Computed values

orthorhombic TiNiGe (Pnma, No. 62) / PBEsol (remark: without LO-TO splitting) / ω_max(Γ) 318 cm⁻¹
orthorhombic RbLiTa₂O₆ (Pmm2, No. 25) / PBEsol (remark: without LO-TO splitting) / ω_max(Γ) 842 cm⁻¹
tetragonal K₂TlVSe₄ (I4̄2m, No. 121) / PET-OMat-S+D3(BJ) (machine-learned potential) (remark: without LO-TO splitting) / ω_max(Γ) 371 cm⁻¹
NiAuAg2 (R3m) / EAM (force field) (remark: without LO-TO splitting) / ω_max(Γ) 210 cm⁻¹
rhombohedral KTaO₃ (R3̄, No. 148) / r2SCAN (remark: without LO-TO splitting) / ω_max(Γ) 791 cm⁻¹ [experiment: KTaO3 (phase not stated): highest zone-centre phonon 829 cm⁻¹ (2 K, LO4 mode, normalized to zero stress, stress-induced Raman)]
bismuthinite (Bi₂S₃) / PET-OMat-S+D3(BJ) (machine-learned potential) (remark: without LO-TO splitting) / ω_max(Γ) 296 cm⁻¹
perovskite MgGeO₃ (Pnma, No. 62) / MACE-MPA-0 (machine-learned potential) (remark: without LO-TO splitting) / ω_max(Γ) 708 cm⁻¹ [experiment: MgGeO3 (R-3): highest zone-centre phonon 719 cm⁻¹ (powder, 293 K, Raman spectroscopy)]
rhombohedral CS₂ (R3̄c, No. 167), P = 2 GPa / rVV10 (remark: without LO-TO splitting) / ω_max(Γ) 1528 cm⁻¹ [experiment: CS2 (Cmce) at ambient pressure: highest zone-centre phonon 1530 cm⁻¹ (ATR infrared)]